Calculated properties

- NH4B3H8 in Cmcm, #63: r²SCAN+rVV10 volume 7.2 Å3/atom; vs expt.: volume 7.75 Å³/atom (150 K, diffraction)
- Nb5Ni4P4 in I4/m, #87: r²SCAN B0 228 GPa